{"compound": "trigonal MgSn₂Sb₃", "space_group": "P3̄m1", "method": "DFT (r2SCAN)", "shear modulus μ [GPa]": 20, "Young's modulus (Y) [GPa]": 54}
{"compound": "trigonal La₆AgIn₃Te₂Se₁₂", "space_group": "P3", "method": "r2SCANh", "calculated direct band gap [eV]": 2.32, "density [g/cm3]": 6.03, "formation energy ΔE_cp relative to the most competing phases [meV atom⁻¹]": 68}
{"compound": "rhombohedral ScInSe₂", "space_group": "R3̄m", "method": "hybrid DFT (HSE06)", "heat of formation [eV per atom]": -1.3}
{"compound": "orthorhombic La-4310", "space_group": "Cmce", "method": "DFT (r2SCAN)", "heat of formation [eV per atom]": -2.7}
{"compound": "triclinic Y₄CoGa₃W₄O₂₄", "space_group": "P1", "method": "r2SCAN+rVV10", "atomic volume [Å^3/atom]": 11}
{"compound": "RhSn", "space_group": "P213", "experiment": "volume = 16.92 Å³/atom (diffraction)", "method": "DFT (r2SCAN)", "atomic volume [Å^3/atom]": 17}
{"compound": "(310) zinc orthosilicate-III surface", "space_group": "Pnma", "method": "r2SCAN+rVV10", "γ_surf [J/m^2]": 1.1}
{"compound": "orthorhombic KNiO₂", "space_group": "P2₁2₁2₁", "method": "r2SCAN+U", "magnetic moment per atom [Bohr magnetons per atom]": 0.0}
{"compound": "cubic Y₄BiSe₃", "space_group": "Pm3̄m", "method": "r2SCAN+rVV10", "density [g/cm3]": 6.48, "formation energy ΔE_cp relative to the most competing phases [meV atom⁻¹]": 55, "cohesion energy [eV per atom]": 5.26, "electronic DOS g(E_F) [per eV per atom]": 0.44}
{"compound": "Sr3SnI2", "space_group": "Immm", "method": "r2SCAN+rVV10", "compression modulus [GPa]": 23}
{"compound": "(118) tetragonal ZrCuAl₄ surface", "space_group": "I4/mmm", "method": "DFT (r2SCAN)", "γ_surf [J/m^2]": 1.3}
{"compound": "rhombohedral iron(III) oxide-hydroxide", "space_group": "R3m", "system": "temperature: 300", "method": "r2SCAN+rVV10", "four-phonon scattering rate of heat-carrying phonons normalized to their total rate at 300 K (Boltzmann equation, r2SCAN functional) [%]": 8.4, "MFP below which phonons contribute 50% of κ_lat at 300 K (r²SCAN, BTE) [nm]": 55.6}
{"compound": "trigonal WRe₂N", "space_group": "P3m1", "method": "DFT (r2SCAN)", "density [g/cm3]": 18.93, "cohesion energy [eV per atom]": 7.11, "electronic DOS g(E_F) [per eV per atom]": 0.401}
{"compound": "LaBe2B3O8", "space_group": "Cc", "method": "r2SCAN+rVV10", "atomic volume [Å^3/atom]": 8}
{"compound": "orthorhombic dicobalt phosphide", "space_group": "Pnma", "experiment": "formation enthalpy = -44.8 kcal/mol, or -0.648 eV/atom (298 K)", "method": "the RPA on formation and cohesion (on r2SCAN's orbitals)", "remark": "from ferromagnetic hcp Co", "compound formation energy from RPA total energies [eV per atom]": -0.36}
{"compound": "orthorhombic RuGaAl", "space_group": "Fdd2", "system": "gap: own, wavelength: 365, period: 100, width: 30, height: 150", "method": "Meep, on r2SCAN", "wire-grid polarisation extinction ratio for 365 nm light [dB]": 36.6, "wire-grid transmittance T at λ = 365 nm [%]": 63}